| Compound | Symmetry | System | Functional | Remark | Result | experiment |
|---|---|---|---|---|---|---|
| hexagonal ordered W0.375Mo0.625N | No. 187 | - | MACE-MPA-0 (machine-learned potential) | - | bulk modulus 449 GPa | - |
| alpha-V2O5 | No. 59 | - | PBE+D3(BJ) | - | lowest optical phonon at the zone centre (negative if imaginary) 67.97 cm⁻¹; mean electronic relative permittivity 5.592; long-wavelength refractive index (mean over directions) 2.365 | electronic permittivity 4, refractive index 2.42 |
| hexagonal WMoS2Se2 | No. 187 | -0.5% (0001) biaxial strain | GW (G0W0 from PBE) | - | calculated band gap 1.2 eV | WMoS2Se2 (alloy, P63/mmc): optical gap 1.74 eV (nanostructure, UV-Vis absorbance) |
| monoclinic scandium copper indium oxide ScCu3In2O6 | No. 12 | +0.5% axial strain in the [010] direction | PBEsol+U | doubtful | hole mass (harmonic mean over directions) 2.732 m_e | - |
| Nb2Ti2CN3 | Cmmm | -2.25% uniaxial strain along [001], other dimensions held | PET-OMat-S (machine-learned potential) | - | energy relative to the unstrained cell 8.287 meV/atom; uniaxial stress, positive in tension -11.55 GPa | - |
| V2AlC MAX phase | - | +1% (0001) biaxial strain | r2SCAN meta-GGA | - | density of states within about 0.2 eV of the Fermi level 0.556 states/eV per atom; energy relative to the unstrained cell 2.450 meV/atom; mean in-plane stress, positive in tension 3.462 GPa | - |
| orthorhombic ordered W0.25Mo0.75 | No. 51 | +1.2% axial strain in the [001] direction | EAM (force field) | - | volume 16 Å³ per atom | - |
| hexagonal SrHCl | No. 194 | - | DFT (PBEsol) | - | lattice constant a 4.083 Å; lattice constant c 8.002 Å; density 3.567 g/cm³; mean distance to the nearest neighbour 2.602 Å | SrHCl (PbClF type, P4/nmm): density 3.48 g/cm³ (298 K) |
| Ta2InC | P63/mmc | - | WC | - | energy of formation -0.5 eV per atom | - |
| tetragonal Pd3In4 intermetallic | No. 139 | - | DFT-LDA | - | energy of formation -0.4 eV per atom | - |
| cubic Ge2ZrTiO6 | No. 225 | - | GW (G0W0 from PBE) | - | calculated smallest direct gap 1.728 eV | - |
| MoS2 | - | sheet, +0.8% biaxial strain in its plane | SevenNet-l3i5 (machine-learned potential) | without LO-TO splitting | top optical phonon 463 cm⁻¹ | - |
| Ta4MoC5 | R-3m | - | r2SCAN+rVV10 | doubtful: it includes the strain energy of another functional's geometry | energy of formation -0.6 eV per atom | - |
| cubic lanthanum cobalt titanium oxide La2CoTiO6 | No. 225 | - | DFT (PBEsol) | - | energy of formation -2.9 eV per atom | - |
| tetragonal GaNO4 | No. 82 | - | SevenNet-l3i5+D3(BJ) (machine-learned potential) | - | volume 11 Å³ per atom | - |
| rhombohedral PbCO3 | No. 160 | - | GW (G0W0 from PBE) | - | calculated band gap 4.3 eV | PbCO3 (Pnma): band gap 4.4 eV |
| orthorhombic iron cobalt nickel boride Fe2CoNiB2 | No. 42 | - | PET-OMat-S (machine-learned potential) | - | volume 9 Å³ per atom | - |
| orthorhombic MoGa4 intermetallic | No. 71 | - | DFT (PBEsol) | - | density 7.293 g/cm³; mean distance to the nearest neighbour 2.455 Å; lattice constant b 5.915 Å; lattice constant c 7.431 Å; mean distance from the Mo site to its 12 nearest neighbours 2.831 Å | - |
| orthorhombic ordered CdS0.5Se0.5 | No. 24 | +2% (001) biaxial strain | HSE06@PBE | - | calculated smallest direct gap 1.457 eV | - |
| orthorhombic Co2NiCu intermetallic | No. 44 | - | vdW-DF-cx | - | density of states within about 0.2 eV of the Fermi level 1.105 states/eV per atom; mean Fermi velocity 2.529 10⁵ m/s; spin polarisation near the Fermi level -70.53 %; largest spin moment on one atom 1.578 μB | - |
| RuCoB2 | I-4m2 | on the lattice of FeCoB2 | DFT (PBEsol) | - | density of states within about 0.2 eV of the Fermi level 0.573 states/eV per atom | - |
| monoclinic cobalt palladium nickel germanide CoPdNi2Ge4 | No. 6 | (001) in-plane biaxial strain of -3.6%, no out-of-plane cell relaxation | r2SCAN+rVV10 | - | calculated band gap 0.0 eV | - |
| alpha-cristobalite SiO2 | No. 92 | - | r2SCAN meta-GGA | doubtful: it includes the strain energy of another functional's geometry | energy relative to the P3221 structure 6.33 meV/atom | - |
| zinc-blende InSb | F-43m | - | vdW-DF2 | - | Vickers hardness (empirical estimate) 2.180 GPa; longitudinal speed of sound in a polycrystal 3.075 km/s; transverse speed of sound in a polycrystal 1.730 km/s; elastic Debye temperature 166.6 K | Knoop hardness 2.2 GPa, longitudinal speed of sound 3.59 km/s (293 K), transverse speed of sound 1.91 km/s (293 K), Debye temperature 202 K |